When lucabindiite (KAs4O6Cl) is calculated with HSE06+D3, the computed least direct gap is 4.85 eV, the density is 3.79 g/cm³ and the energy above competing phases is -10 meV/atom.

When ScNiGa4 [Cmcm] is calculated with r²SCAN, the computed band gap is 0.00 eV.

When 4H-SiC with a thickness of 20 µm and a doping density of 7 × 10^15 cm^-3 is calculated with PBEsol, the energy above the binaries is 0.0 meV per atom.

When Si: silicon with 1 B, 1 O and 1 H added, and 2 Si removed, structure 7891ae is calculated with our DFT code (PBEsol), the energy from the start is -0.20 eV.

We ran our DFT code (PBEsol) on HfO2: the (−111) surface of monoclinic HfO2 with 3 F, 1 O and 2 H added, structure 0c881d and found that its energy from the start is -1.18 eV.

We ran our DFT code (r2SCAN) on SnSe, doped with 10^18 cm⁻³ Na, grown at 700 °C with anion share 1 and 10^−2.5 bar of hydrogen, annealed at 275 °C and found that its log10 of the holes per cm³ is 20.40, its acceptor level is 0.00104 eV, its log10 of the compensating charge per cm³ is 15.56 and its supersaturation is -0.623 eV.

In the lab, SnO2 (P42/mnm) shows a volume of 11.91 Å³/atom (diffraction). We ran r2SCAN+rVV10 on SnO2 [P-31m] and found that its volume is 11.8 Å³/atom.

We ran r2SCAN+U on MoTeO6 [R-3] and found that its density is 5.51 g/cm³ and its energy above competing phases is 53 meV/atom.

We ran an optimally tuned hybrid (PBE-based, with a spin-orbit correction) on ZnIr2Se4 [Fd-3m] and found that its computed excess of the least direct gap over the band gap, by the optimally tuned hybrid is 0.02 eV.

We ran r²SCAN on In2Hf2Nb2N3 [R-3m] and found that its volume is 14.9 Å³/atom.

When the (1 0 0) facet of tetragonal Nb4N3 is calculated with r²SCAN, the surface energy is 1.76 J/m2.

We ran r²SCAN on NiCuAl2 [P4/mmm] and found that its density is 5.96 g/cm³, its energy above competing phases is 19 meV/atom, its cohesive energy is 4.40 eV/atom and its states at Fermi level is 0.22 per eV per atom.

When Ca(OH)2 [P-3m1] is calculated with DD-r2SCANH, the excess of the least direct gap over the band gap by DD-r2SCANH is 0.00 eV.

When CsScRh5As2 [P4/mmm] is calculated with PBE, the density is 7.61 g/cm³, the energy above competing phases is 66 meV/atom, the cohesive energy is 4.92 eV/atom and the states at Fermi level is 0.65 per eV per atom.

We ran VASP (LDA) on 30 nm P-doped Si layer (1×10²¹ cm⁻³) on a substrate doped with B (1×10¹⁸ cm⁻³) after annealing at 1250 °C for 0.1 s with the interstitial concentration scaled by a factor of 0.4 and found that its sheet resistance is 106 Ω/sq and its active dopant at the surface is 40.7 10¹⁹ cm⁻³.

We ran r²SCAN on LaCuBiSb [P4/nmm] and found that its net moment is 0.00 μB/atom.

When the Si–Si(O) dimer terminated by F (left) and H (right) at −1% strain is calculated with VASP (PBE, initial state), the Si 2p shift of the left atom is 0.56 eV and the Si 2p shift of the right atom is 0.20 eV.

When ZrVGe [I4/mmm] is calculated with r2SCAN+rVV10, the largest atomic moment is 1.20 μB, the magnetisation is 0.00 T, the size of the spin polarisation at Fermi level is 0.0 % and the lead of parallel spins over the best other order is -41 meV per magnetic atom.

We ran r²SCAN on the (1 0 0) facet of ThIrSi3 [I4mm] and found that its work function is 4.03 eV.

When Na4Mg3Sb2O10 [C2] is calculated with r²SCAN, the energy of formation is -2.19 eV/atom.

Experiment gives EuS (Fm-3m) a volume of 26.58 Å³/atom (diffraction). When NaCl-type EuS is calculated with HSE06, the volume is 26.6 Å³/atom.

When NaMn2O4 [P2/m] is calculated with r2SCAN+U (remark: the magnetic order is undecided), the net moment is 1.00 μB/atom.

When TiC electrode on a HfO2/SiO2 bilayer (2.1 nm/0.5 nm) with the oxygen plane missing 3 of its atoms, the contact plane missing 4 and the second plane containing 2 oxygen is calculated with PBEsol, the work of separation is 9.42 J/m².

We ran VASP (PBEsol with hybrid band edges) on SnO:Tl ([Tl] = 10^17.5 cm⁻³, growth temperature 450 °C, anion share 1) (remark: an upper limit) and found that its log10 of the compensating charge per cm³ is 12.